Relaxed structures from a DFT study of Mn on Sc's site in Sc2O3 (Ia-3)

They can include metastable forms and reference structures, such as a clean host or a free molecule. Learned potentials proposed many of the starting structures, and made any amorphous part.

A periodic cell (MnO48Sc31, charge +4), relaxed in HSE06 with forces of up to 0.16 eV/Å left:
80
Lattice="0 0 -9.8336 0 9.8336 0 9.8336 0 0" pbc="T T T"
Sc 7.412 2.066 -9.825
Sc 2.496 2.9 -9.773
Sc 4.986 4.854 -9.803
Mn 9.796 9.798 -9.78
O 3.493 1.299 -8.952
O 8.548 8.614 -9.035
O 6.339 3.607 -8.909
O 1.447 6.241 -8.947
O 9.023 1.255 -8.601
O 3.898 8.487 -8.558
O 0.95 3.587 -8.531
O 8.573 5.906 -8.475
O 5.88 6.301 -8.476
O 1.185 9.019 -8.53
O 6.222 0.931 -8.444
O 3.654 3.989 -8.432
Sc 4.936 2.455 -7.709
Sc 0.011 7.379 -7.737
Sc 2.777 0.059 -7.358
Sc 2.133 4.932 -7.354
Sc 7.09 4.863 -7.432
Sc 7.75 9.828 -7.389
Sc 4.806 7.453 -7.109
Sc 0.046 2.466 -7.032
O 1.297 0.953 -6.265
O 8.56 3.954 -6.344
O 3.69 5.891 -6.266
O 8.915 8.466 -6.252
O 6.204 8.799 -6.342
O 3.971 1.39 -6.231
O 5.861 3.547 -6.224
O 0.974 6.326 -6.236
O 8.444 1.285 -5.908
O 1.399 3.632 -5.855
O 3.492 8.572 -5.87
O 6.488 6.138 -5.778
Sc 7.359 2.795 -4.951
Sc 9.824 4.93 -4.96
Sc 0.004 0.016 -4.928
Sc 4.911 0.015 -4.929
Sc 2.457 2.099 -4.903
Sc 4.87 4.844 -4.887
Sc 2.457 7.03 -4.895
Sc 7.428 7.819 -4.919
O 6.323 1.278 -3.977
O 3.527 3.596 -3.979
O 8.379 6.215 -4.02
O 1.386 8.529 -3.934
O 8.86 3.539 -3.652
O 5.88 8.463 -3.632
O 3.636 0.915 -3.523
O 0.959 1.378 -3.532
O 6.184 3.968 -3.538
O 1.238 5.845 -3.533
O 3.935 6.266 -3.524
O 8.555 8.915 -3.547
Sc 4.942 2.439 -2.791
Sc 9.789 7.378 -2.801
Sc 2.737 4.823 -2.523
Sc 7.669 4.92 -2.478
Sc 2.111 9.784 -2.523
Sc 7.06 9.83 -2.457
Sc 9.733 2.524 -2.185
Sc 4.984 7.44 -2.178
O 1.265 3.837 -1.403
O 6.144 5.889 -1.365
O 3.598 8.821 -1.411
O 8.691 0.852 -1.278
O 5.933 1.385 -1.289
O 3.977 3.547 -1.28
O 8.862 6.288 -1.322
O 0.789 8.58 -1.224
O 8.412 3.613 -0.964
O 3.287 6.159 -0.889
O 6.304 8.558 -0.946
O 1.371 1.142 -0.625
Sc 4.933 0.011 -0.022
Sc 9.82 4.912 -0.022
Sc 7.378 7.035 -0.032
Sc 2.367 7.854 -0.005

A periodic cell (MnO48Sc31, charge -2, net moment 4 μB), relaxed in HSE06:
80
Lattice="0 0 -9.8336 0 9.8336 0 9.8336 0 0" pbc="T T T"
Sc 7.384 7.025 -9.824
O 3.521 1.289 -8.896
O 6.299 3.626 -8.899
O 1.393 6.19 -8.902
O 8.386 8.507 -8.838
O 8.834 1.444 -8.509
O 0.939 3.521 -8.547
O 5.852 6.308 -8.545
O 3.999 8.444 -8.545
O 6.189 0.933 -8.442
O 3.627 3.981 -8.445
O 8.542 5.834 -8.447
O 1.326 8.834 -8.391
Sc 4.912 2.454 -7.739
Sc 9.829 7.392 -7.743
Sc 7.738 0.002 -7.394
Sc 2.095 4.912 -7.381
Sc 7.015 4.912 -7.381
Sc 2.806 9.821 -7.387
Sc 9.819 2.45 -7.028
Sc 4.92 7.377 -7.019
O 1.288 0.941 -6.314
O 8.54 3.981 -6.309
O 3.625 5.852 -6.311
O 6.205 8.896 -6.304
O 3.98 1.391 -6.208
O 5.852 3.526 -6.209
O 0.935 6.301 -6.21
O 8.899 8.44 -6.193
O 1.39 3.628 -5.854
O 6.307 6.207 -5.855
O 3.525 8.542 -5.855
O 8.444 1.289 -5.836
Sc -0.001 -0.001 -4.918
Sc 4.916 0 -4.92
Sc 2.453 2.097 -4.922
Sc 7.377 2.816 -4.915
Sc -0.001 4.916 -4.919
Sc 4.916 4.917 -4.92
Sc 2.454 7.016 -4.925
Sc 7.378 7.737 -4.916
O 6.306 1.291 -3.983
O 3.525 3.627 -3.983
O 8.441 6.205 -3.985
O 1.389 8.543 -4.002
O 0.932 1.395 -3.645
O 8.896 3.532 -3.629
O 3.98 6.306 -3.628
O 5.85 8.443 -3.631
O 3.626 0.937 -3.535
O 6.206 3.981 -3.528
O 1.291 5.853 -3.529
O 8.543 8.893 -3.524
Sc 4.912 2.455 -2.82
Sc 0.011 7.384 -2.811
Sc 7.025 0.012 -2.451
Sc 2.814 4.92 -2.458
Sc 7.737 4.921 -2.458
Sc 2.092 9.832 -2.445
Sc 0.001 2.442 -2.096
Sc 4.92 7.379 -2.099
O 8.505 0.999 -1.447
O 1.288 3.999 -1.391
O 6.205 5.852 -1.394
O 3.641 8.899 -1.398
O 5.832 1.389 -1.292
O 3.98 3.526 -1.294
O 8.893 6.312 -1.292
O 0.998 8.389 -1.33
O 1.444 1.325 -1.001
O 8.438 3.643 -0.937
O 3.532 6.206 -0.94
O 6.31 8.544 -0.942
Sc 4.915 -0.001 -0.003
Mn 9.832 -0.001 -0.003
Sc 7.392 2.095 -0.004
Sc 2.447 2.807 -0.015
Sc 4.916 4.917 -0.002
Sc 9.831 4.916 -0.002
Sc 2.441 7.738 -0.001

A periodic cell (MnO48Sc31, charge +4), relaxed in DD-RSH-CAM with forces of up to 0.12 eV/Å left:
80
Lattice="0 0 -9.8336 0 9.8336 0 9.8336 0 0" pbc="T T T"
Sc 7.402 2.072 -9.809
Sc 2.474 2.828 -9.769
O 8.608 8.643 -9.091
O 3.555 1.303 -8.899
O 6.338 3.61 -8.863
O 1.373 6.272 -8.899
O 9.051 1.252 -8.623
O 5.859 6.334 -8.563
O 3.88 8.461 -8.554
O 1.173 9.104 -8.624
O 0.944 3.578 -8.528
O 8.54 5.923 -8.464
O 6.243 0.927 -8.433
O 3.627 3.969 -8.448
Sc 0.016 7.376 -7.761
Sc 4.922 2.463 -7.729
Sc 2.798 0.07 -7.372
Sc 2.109 4.943 -7.362
Sc 7.068 4.932 -7.418
Sc 7.794 9.829 -7.402
Sc 4.827 7.395 -7.079
Sc 0.06 2.463 -7.034
O 6.206 8.852 -6.37
O 1.31 0.947 -6.264
O 8.539 3.975 -6.339
O 3.624 5.89 -6.29
O 8.892 8.466 -6.262
O 3.987 1.405 -6.208
O 5.851 3.534 -6.188
O 0.933 6.322 -6.222
O 8.46 1.305 -5.92
O 1.381 3.629 -5.856
O 6.34 6.214 -5.908
O 3.508 8.576 -5.875
Sc 0.012 0.009 -4.906
Sc 4.891 0.002 -4.901
Sc 2.46 2.129 -4.884
Sc 7.384 2.785 -4.912
Sc 0.016 4.924 -4.915
Sc 4.872 4.918 -4.891
Sc 2.445 7.042 -4.903
Sc 7.407 7.73 -4.918
O 6.323 1.279 -3.97
O 3.544 3.624 -3.963
O 8.424 6.211 -3.974
O 1.377 8.544 -3.916
O 8.887 3.508 -3.618
O 3.959 6.29 -3.623
O 5.872 8.446 -3.641
O 8.536 8.897 -3.562
O 3.622 0.942 -3.52
O 0.947 1.378 -3.55
O 6.206 3.972 -3.54
O 1.272 5.864 -3.515
Sc 4.925 2.461 -2.788
Sc 9.792 7.379 -2.803
Sc 2.789 4.901 -2.456
Sc 7.715 4.884 -2.462
Sc 2.092 9.82 -2.478
Sc 7.017 9.769 -2.465
Sc 9.819 2.463 -2.091
Sc 4.885 7.354 -2.118
O 1.288 3.879 -1.379
O 6.205 5.846 -1.383
O 3.578 8.889 -1.393
O 5.944 1.369 -1.288
O 3.969 3.513 -1.279
O 8.889 6.262 -1.311
O 8.643 0.699 -1.193
O 0.78 8.591 -1.216
O 8.449 3.55 -0.944
O 3.513 6.214 -0.944
O 6.265 8.52 -0.95
O 1.211 1.158 -0.7
Sc 7.38 7.036 -0.073
Mn 0.03 0.011 -0.022
Sc 0.015 4.91 -0.007
Sc 4.893 4.913 -0.022
Sc 2.441 7.745 -0.04
Sc 4.904 9.824 -0.022

A periodic cell (MnO48Sc31, charge +4, net moment 2 μB), relaxed in DD-RSH-CAM with forces of up to 0.11 eV/Å left:
80
Lattice="0 0 -9.8336 0 9.8336 0 9.8336 0 0" pbc="T T T"
Sc 7.396 2.101 -9.825
Sc 2.457 2.815 -9.795
O 8.492 8.708 -9.214
O 3.547 1.27 -8.908
O 1.397 6.238 -8.859
O 6.34 3.616 -8.763
O 9.035 1.299 -8.631
O 5.851 6.305 -8.587
O 3.858 8.438 -8.553
O 1.083 8.995 -8.571
O 0.935 3.567 -8.522
O 8.549 6.006 -8.466
O 6.256 0.891 -8.44
O 3.62 3.947 -8.446
Sc 4.89 2.39 -7.802
Sc 0.082 7.308 -7.653
Sc 2.786 0.03 -7.368
Sc 7.838 0.103 -7.395
Sc 2.124 4.897 -7.361
Sc 7.115 5.052 -7.444
Sc 4.793 7.293 -7.095
Sc 0.042 2.478 -7.025
O 6.144 8.96 -6.539
O 1.305 0.94 -6.278
O 8.465 3.984 -6.291
O 3.612 5.836 -6.27
O 8.776 8.437 -6.298
O 3.992 1.391 -6.215
O 0.944 6.31 -6.184
O 5.794 3.357 -6.137
O 8.488 1.301 -5.893
O 1.358 3.623 -5.854
O 6.281 6.25 -5.908
O 3.529 8.546 -5.875
Sc 0.024 0.009 -4.898
Sc 2.461 2.136 -4.902
Sc 0.015 4.902 -4.883
Sc 2.453 7.038 -4.88
Sc 4.847 0.026 -4.843
Sc 7.455 2.765 -4.84
Sc 4.894 4.993 -4.829
Sc 7.439 7.636 -4.841
O 6.316 1.27 -3.966
O 3.56 3.639 -3.971
O 8.456 6.2 -3.955
O 1.386 8.544 -3.934
O 5.887 8.434 -3.678
O 0.948 1.385 -3.588
O 8.912 3.516 -3.598
O 6.232 3.964 -3.56
O 3.964 6.31 -3.608
O 8.552 8.874 -3.561
O 3.621 0.959 -3.52
O 1.284 5.867 -3.507
Sc 4.942 2.473 -2.79
Sc 9.823 7.38 -2.782
Sc 2.094 0.013 -2.464
Sc 7.046 9.802 -2.471
Sc 2.794 4.899 -2.439
Sc 7.727 4.878 -2.45
Sc 0.004 2.465 -2.081
Sc 4.885 7.364 -2.116
O 1.297 3.93 -1.364
O 6.196 5.833 -1.405
O 3.599 8.88 -1.398
O 8.642 0.835 -1.291
O 5.927 1.375 -1.279
O 3.971 3.511 -1.277
O 8.897 6.266 -1.304
O 0.818 8.615 -1.245
O 8.448 3.596 -0.922
O 3.512 6.212 -0.94
O 6.312 8.524 -0.948
O 1.29 1.238 -0.816
Mn 0.057 0.083 -0.084
Sc 7.322 6.962 -0.117
Sc 0.033 4.919 -0.014
Sc 4.887 4.9 0
Sc 2.424 7.742 -0.028
Sc 4.912 9.806 -0.021

A periodic cell (MnO48Sc31, charge +1, net moment 3 μB), relaxed in DD-RSH-CAM:
80
Lattice="0 0 -9.8336 0 9.8336 0 9.8336 0 0" pbc="T T T"
Sc 7.386 2.073 -9.826
Sc 2.456 2.809 -9.797
O 8.565 8.608 -9.029
O 3.56 1.304 -8.897
O 6.316 3.617 -8.894
O 1.379 6.251 -8.896
O 9.026 1.267 -8.611
O 5.862 6.315 -8.554
O 1.223 9.027 -8.569
O 6.25 0.94 -8.456
O 0.938 3.561 -8.531
O 8.538 5.909 -8.461
O 3.923 8.458 -8.542
O 3.619 3.975 -8.449
Sc 0.008 7.387 -7.762
Sc 4.935 2.47 -7.726
Sc 2.808 0.038 -7.378
Sc 2.109 4.936 -7.366
Sc 7.027 4.929 -7.38
Sc 7.759 9.822 -7.39
Sc 0.037 2.457 -7.026
Sc 4.903 7.377 -7.031
O 1.303 0.939 -6.275
O 8.55 3.97 -6.318
O 3.618 5.867 -6.295
O 8.892 8.453 -6.253
O 6.216 8.892 -6.32
O 3.974 1.387 -6.216
O 5.866 3.541 -6.216
O 0.94 6.317 -6.219
O 8.457 1.294 -5.912
O 1.386 3.62 -5.861
O 6.291 6.213 -5.87
O 3.517 8.551 -5.866
Sc 4.915 0 -4.919
Sc 9.832 0 -4.919
Sc 2.469 2.11 -4.901
Sc 7.376 2.805 -4.932
Sc 4.916 4.916 -4.919
Sc 9.832 4.917 -4.919
Sc 2.455 7.028 -4.906
Sc 7.362 7.723 -4.938
O 6.314 1.282 -3.973
O 3.539 3.619 -3.969
O 8.445 6.213 -3.977
O 1.374 8.54 -3.927
O 0.939 1.38 -3.585
O 8.891 3.516 -3.619
O 3.965 6.292 -3.623
O 5.857 8.446 -3.623
O 8.528 8.894 -3.563
O 3.615 0.942 -3.519
O 6.212 3.966 -3.543
O 1.282 5.863 -3.521
Sc 4.928 2.456 -2.808
Sc 9.795 7.375 -2.812
Sc 2.804 4.904 -2.459
Sc 7.722 4.897 -2.473
Sc 7.023 9.795 -2.46
Sc 2.072 0.01 -2.449
Sc 9.822 2.446 -2.076
Sc 4.896 7.363 -2.113
O 1.293 3.924 -1.377
O 6.212 5.858 -1.39
O 3.582 8.894 -1.383
O 8.608 0.806 -1.27
O 5.908 1.375 -1.296
O 3.969 3.517 -1.285
O 8.893 6.272 -1.307
O 0.805 8.566 -1.227
O 8.452 3.583 -0.943
O 3.515 6.217 -0.944
O 6.271 8.529 -0.942
O 1.265 1.224 -0.808
Sc 4.916 0 -0.002
Mn 9.832 0 -0.002
Sc 4.916 4.916 -0.003
Sc 9.832 4.916 -0.002
Sc 7.375 7.024 -0.041
Sc 2.444 7.76 -0.013

A periodic cell (MnO48Sc31, net moment 4 μB), relaxed in DD-RSH-CAM:
80
Lattice="0 0 -9.8336 0 9.8336 0 9.8336 0 0" pbc="T T T"
Sc 7.383 2.096 -9.796
Sc 2.446 2.799 -9.813
O 8.522 8.613 -8.976
O 3.539 1.3 -8.897
O 6.296 3.629 -8.885
O 1.38 6.234 -8.898
O 5.863 6.315 -8.55
O 1.245 8.982 -8.559
O 8.84 1.448 -8.483
O 0.941 3.554 -8.535
O 3.614 3.975 -8.455
O 8.539 5.897 -8.459
O 3.944 8.457 -8.544
O 6.195 0.936 -8.444
Sc 0.006 7.408 -7.767
Sc 4.914 2.464 -7.725
Sc 2.797 0.019 -7.394
Sc 7.743 0.03 -7.382
Sc 2.102 4.929 -7.375
Sc 7.022 4.93 -7.376
Sc 9.825 2.466 -7.018
Sc 4.909 7.386 -7.033
O 1.291 0.942 -6.294
O 8.535 3.986 -6.297
O 3.622 5.863 -6.304
O 6.212 8.896 -6.306
O 3.965 1.383 -6.216
O 5.859 3.538 -6.212
O 0.938 6.316 -6.226
O 8.89 8.462 -6.244
O 1.387 3.631 -5.854
O 6.292 6.217 -5.866
O 3.527 8.544 -5.872
O 8.452 1.297 -5.837
Sc 4.915 0 -4.919
Sc 9.832 0 -4.919
Sc 2.458 2.103 -4.909
Sc 7.374 2.811 -4.913
Sc 4.915 4.916 -4.92
Sc 9.832 4.917 -4.919
Sc 2.457 7.021 -4.925
Sc 7.374 7.731 -4.931
O 6.304 1.289 -3.966
O 3.538 3.616 -3.972
O 8.444 6.203 -3.984
O 1.379 8.536 -4.002
O 0.942 1.372 -3.595
O 8.894 3.517 -3.613
O 3.973 6.294 -3.626
O 5.866 8.45 -3.622
O 3.619 0.938 -3.532
O 6.209 3.971 -3.535
O 1.297 5.847 -3.542
O 8.54 8.89 -3.544
Sc 4.922 2.448 -2.807
Sc 0.007 7.367 -2.82
Sc 2.809 4.904 -2.462
Sc 7.731 4.903 -2.463
Sc 2.087 9.802 -2.457
Sc 7.034 9.815 -2.444
Sc 9.824 2.425 -2.072
Sc 4.916 7.369 -2.112
O 1.293 3.934 -1.38
O 6.217 5.858 -1.385
O 0.99 8.386 -1.355
O 3.636 8.897 -1.394
O 8.586 0.85 -1.279
O 5.886 1.376 -1.294
O 3.968 3.517 -1.288
O 8.89 6.28 -1.304
O 3.535 6.204 -0.953
O 1.311 1.221 -0.864
O 8.451 3.598 -0.94
O 6.293 8.533 -0.942
Mn -0.001 0 -0.003
Sc -0.001 4.917 -0.003
Sc 4.916 4.916 -0.003
Sc 7.385 7.035 -0.024
Sc 2.448 7.737 -0.043
Sc 4.916 9.832 -0.002

A periodic cell (MnO48Sc31, charge -1, net moment 5 μB), relaxed in DD-RSH-CAM:
80
Lattice="0 0 -9.8336 0 9.8336 0 9.8336 0 0" pbc="T T T"
Sc 7.379 7.031 -9.818
Sc 2.445 7.728 -9.83
O 3.524 1.291 -8.891
O 6.291 3.622 -8.894
O 1.379 6.193 -8.895
O 8.39 8.5 -8.822
O 6.193 0.941 -8.455
O 8.818 1.445 -8.503
O 0.944 3.525 -8.545
O 3.622 3.975 -8.453
O 8.536 5.834 -8.456
O 5.854 6.291 -8.536
O 3.999 8.452 -8.54
O 1.332 8.82 -8.392
Sc 4.909 2.453 -7.736
Sc 9.828 7.387 -7.731
Sc 7.727 0.004 -7.391
Sc 2.1 4.911 -7.383
Sc 7.019 4.911 -7.382
Sc 2.803 9.816 -7.384
Sc 9.817 2.45 -7.032
Sc 4.923 7.381 -7.023
O 1.291 0.944 -6.311
O 8.532 3.977 -6.296
O 3.623 5.858 -6.304
O 6.211 8.892 -6.293
O 3.974 1.382 -6.213
O 5.856 3.531 -6.213
O 0.941 6.291 -6.214
O 8.892 8.452 -6.196
O 1.381 3.623 -5.861
O 6.3 6.21 -5.859
O 3.54 8.532 -5.858
O 8.451 1.297 -5.838
Sc 4.915 -0.001 -4.919
Sc 9.831 0 -4.92
Sc 2.452 2.1 -4.927
Sc 7.379 2.813 -4.912
Sc 4.915 4.916 -4.919
Sc 9.832 4.917 -4.919
Sc 2.452 7.02 -4.925
Sc 7.379 7.733 -4.913
O 6.291 1.3 -3.981
O 3.529 3.623 -3.98
O 8.45 6.21 -3.976
O 1.379 8.537 -4.001
O 0.94 1.38 -3.643
O 8.891 3.542 -3.624
O 3.976 6.302 -3.626
O 5.858 8.45 -3.625
O 3.619 0.941 -3.545
O 6.209 3.976 -3.534
O 1.299 5.855 -3.543
O 8.541 8.887 -3.527
Sc 4.908 2.453 -2.817
Sc 0.016 7.381 -2.805
Sc 7.029 0.017 -2.455
Sc 2.813 4.924 -2.456
Sc 7.731 4.922 -2.455
Sc 2.105 9.828 -2.447
Sc 0.003 2.445 -2.109
Sc 4.921 7.38 -2.103
O 8.5 1.013 -1.446
O 1.296 3.998 -1.384
O 6.21 5.859 -1.384
O 3.639 8.893 -1.382
O 5.832 1.381 -1.3
O 3.977 3.541 -1.304
O 8.886 6.308 -1.293
O 1.012 8.39 -1.335
O 1.442 1.333 -1.016
O 8.452 3.64 -0.942
O 3.541 6.212 -0.943
O 6.307 8.542 -0.949
Sc 4.917 0 -0.002
Mn 9.832 0 -0.002
Sc 7.385 2.104 -0.009
Sc 2.452 2.804 -0.019
Sc 0 4.917 -0.003
Sc 4.915 4.916 -0.003

A periodic cell (MnO48Sc31, charge -2), relaxed in DD-RSH-CAM:
80
Lattice="0 0 -9.8336 0 9.8336 0 9.8336 0 0" pbc="T T T"
Sc 7.394 7.042 -9.829
Sc 2.41 7.757 -9.824
O 3.538 1.299 -8.888
O 6.291 3.616 -8.899
O 1.375 6.193 -8.902
O 8.354 8.481 -8.803
O 6.193 0.934 -8.458
O 8.797 1.479 -8.484
O 0.946 3.538 -8.536
O 8.53 5.824 -8.466
O 5.858 6.288 -8.538
O 4.009 8.463 -8.534
O 3.626 3.978 -8.447
O 1.35 8.8 -8.358
Sc 9.821 7.423 -7.759
Sc 4.918 2.452 -7.741
Sc 7.756 0.01 -7.425
Sc 2.095 4.919 -7.384
Sc 7.024 4.903 -7.391
Sc 2.791 9.826 -7.399
Sc 9.826 2.436 -7.043
Sc 4.93 7.389 -7.028
O 1.299 0.947 -6.297
O 8.534 3.974 -6.293
O 3.624 5.861 -6.305
O 6.216 8.896 -6.293
O 3.978 1.389 -6.209
O 5.86 3.53 -6.211
O 0.936 6.291 -6.22
O 8.898 8.456 -6.195
O 1.388 3.627 -5.858
O 6.301 6.208 -5.864
O 3.543 8.535 -5.862
O 8.461 1.302 -5.826
Sc 4.915 0 -4.919
Sc 9.832 0 -4.92
Sc 2.45 2.096 -4.917
Sc 7.389 2.809 -4.904
Sc 4.916 4.916 -4.918
Sc 9.832 4.916 -4.92
Sc 2.442 7.025 -4.934
Sc 7.38 7.736 -4.922
O 6.289 1.298 -3.977
O 3.529 3.625 -3.975
O 8.444 6.206 -3.98
O 1.369 8.531 -4.011
O 0.933 1.375 -3.642
O 8.896 3.542 -3.618
O 3.971 6.303 -3.629
O 5.854 8.444 -3.63
O 3.615 0.937 -3.544
O 6.207 3.972 -3.533
O 1.297 5.859 -3.546
O 8.533 8.885 -3.542
Sc 4.901 2.444 -2.811
Sc 0.006 7.396 -2.795
Sc 7.736 4.914 -2.454
Sc 7.04 0.007 -2.44
Sc 2.809 4.931 -2.447
Sc 2.076 9.822 -2.413
Sc 0.01 2.411 -2.079
Sc 4.913 7.38 -2.099
O 8.48 1.034 -1.481
O 1.302 4.009 -1.374
O 6.205 5.855 -1.391
O 1.033 8.354 -1.354
O 3.64 8.899 -1.379
O 5.822 1.37 -1.306
O 3.973 3.543 -1.301
O 8.884 6.294 -1.302
O 1.477 1.352 -1.036
O 6.293 8.534 -0.951
O 8.456 3.64 -0.936
O 3.54 6.218 -0.939
Sc 4.916 0.001 -0.002
Mn 9.832 0.001 -0.001
Sc 7.419 2.076 -0.015
Sc 2.436 2.792 -0.009
Sc -0.001 4.916 -0.003
Sc 4.915 4.916 -0.004

A periodic cell (MnO48Sc31, charge +4), relaxed in DD-RSH-CAM:
80
Lattice="0 0 -9.8336 0 9.8336 0 9.8336 0 0" pbc="T T T"
Sc 7.398 2.086 -9.809
Sc 2.438 2.789 -9.769
Sc 4.896 4.898 -9.83
Sc 4.912 9.832 -9.829
O 8.457 8.705 -9.203
O 3.534 1.274 -8.9
O 1.415 6.23 -8.884
O 6.329 3.631 -8.782
O 9.016 1.264 -8.614
O 5.865 6.317 -8.583
O 3.887 8.438 -8.552
O 1.137 8.989 -8.573
O 6.24 0.924 -8.46
O 0.927 3.562 -8.524
O 3.619 3.951 -8.45
O 8.565 6.011 -8.47
Sc 4.887 2.394 -7.812
Sc 0.103 7.333 -7.675
Sc 7.128 5.037 -7.459
Sc 2.779 0.028 -7.382
Sc 2.136 4.897 -7.364
Sc 7.706 0.043 -7.302
Sc 4.884 7.374 -7.053
Sc 0.031 2.451 -7.035
O 1.311 0.95 -6.278
O 8.467 3.962 -6.297
O 3.622 5.863 -6.266
O 8.877 8.454 -6.319
O 6.202 8.863 -6.295
O 3.999 1.427 -6.213
O 0.942 6.304 -6.212
O 5.777 3.318 -6.128
O 8.466 1.291 -5.887
O 1.362 3.623 -5.86
O 6.295 6.128 -5.897
O 3.501 8.568 -5.887
Sc 2.393 7.085 -4.973
Sc 0.012 0.006 -4.917
Sc 4.906 0.001 -4.911
Sc 2.461 2.134 -4.903
Sc 0.007 4.901 -4.899
Sc 4.923 4.912 -4.916
Sc 7.37 7.696 -4.939
Sc 7.46 2.754 -4.832
O 6.329 1.259 -3.953
O 8.482 6.207 -3.983
O 3.544 3.708 -3.944
O 1.366 8.553 -3.948
O 4.075 6.507 -3.701
O 0.944 1.389 -3.583
O 8.918 3.518 -3.599
O 6.225 3.961 -3.565
O 5.828 8.392 -3.613
O 8.516 8.882 -3.587
O 3.622 0.981 -3.528
O 1.378 5.883 -3.532
Sc 4.942 2.452 -2.784
Sc 9.803 7.39 -2.816
Sc 2.096 0.021 -2.476
Sc 7.731 4.899 -2.475
Sc 7.044 9.802 -2.465
Sc 2.715 4.806 -2.368
Sc 9.809 2.437 -2.076
Sc 4.932 7.43 -2.015
O 1.275 3.903 -1.355
O 6.201 5.841 -1.392
O 3.599 8.905 -1.372
O 8.624 0.828 -1.286
O 5.923 1.377 -1.283
O 3.949 3.487 -1.256
O 8.904 6.266 -1.316
O 0.81 8.608 -1.25
O 3.503 6.202 -1.042
O 8.442 3.596 -0.924
O 6.323 8.537 -0.909
O 1.268 1.231 -0.802
Mn 0.035 0.07 -0.064
Sc 7.34 6.953 -0.103
Sc 0.014 4.918 -0.005
Sc 2.422 7.757 -0.029

A periodic cell (MnO48Sc31, charge -2, net moment 4 μB), relaxed in DD-RSH-CAM with forces of up to 0.11 eV/Å left:
80
Lattice="0 0 -9.8336 0 9.8336 0 9.8336 0 0" pbc="T T T"
Sc 7.383 7.026 -9.824
O 3.526 1.292 -8.893
O 6.293 3.624 -8.896
O 1.387 6.191 -8.898
O 8.385 8.499 -8.828
O 8.825 1.445 -8.501
O 0.941 3.526 -8.544
O 3.623 3.979 -8.451
O 8.539 5.836 -8.452
O 5.854 6.304 -8.542
O 3.997 8.449 -8.543
O 6.19 0.936 -8.448
O 1.334 8.824 -8.39
Sc 4.911 2.456 -7.735
Sc 9.828 7.391 -7.739
Sc 7.734 0.002 -7.394
Sc 2.098 4.91 -7.379
Sc 7.017 4.912 -7.381
Sc 2.805 9.82 -7.386
Sc 9.818 2.452 -7.029
Sc 4.919 7.377 -7.02
O 1.29 0.944 -6.31
O 8.537 3.979 -6.305
O 3.622 5.856 -6.305
O 6.207 8.892 -6.298
O 3.978 1.385 -6.211
O 5.856 3.532 -6.212
O 0.938 6.295 -6.212
O 8.895 8.445 -6.193
O 1.384 3.624 -5.856
O 6.302 6.21 -5.86
O 3.529 8.539 -5.857
O 8.449 1.292 -5.838
Sc 0 -0.001 -4.918
Sc 4.916 0.001 -4.92
Sc 2.455 2.1 -4.924
Sc 7.377 2.815 -4.916
Sc -0.001 4.916 -4.919
Sc 4.916 4.917 -4.92
Sc 2.454 7.017 -4.924
Sc 7.376 7.734 -4.914
O 6.303 1.294 -3.981
O 3.531 3.624 -3.979
O 8.447 6.209 -3.983
O 1.384 8.54 -4.001
O 0.935 1.389 -3.645
O 8.892 3.538 -3.627
O 3.975 6.301 -3.625
O 5.852 8.449 -3.627
O 3.624 0.941 -3.541
O 6.209 3.977 -3.534
O 1.294 5.855 -3.532
O 8.541 8.89 -3.528
Sc 4.913 2.455 -2.819
Sc 0.012 7.382 -2.81
Sc 7.026 0.013 -2.452
Sc 2.813 4.919 -2.458
Sc 7.734 4.923 -2.459
Sc 2.096 9.832 -2.446
Sc 0.002 2.442 -2.1
Sc 4.922 7.377 -2.102
O 8.498 1.008 -1.448
O 1.291 3.998 -1.386
O 6.208 5.853 -1.388
O 3.64 8.896 -1.392
O 5.834 1.384 -1.294
O 3.978 3.53 -1.296
O 8.89 6.307 -1.294
O 1.007 8.388 -1.338
O 1.445 1.333 -1.01
O 8.443 3.642 -0.94
O 3.538 6.208 -0.943
O 6.306 8.542 -0.945
Sc 4.915 -0.001 -0.003
Mn 9.833 -0.001 -0.002
Sc 7.391 2.098 -0.004
Sc 2.448 2.806 -0.015
Sc 4.916 4.917 -0.002
Sc 9.831 4.916 -0.002
Sc 2.441 7.735 0
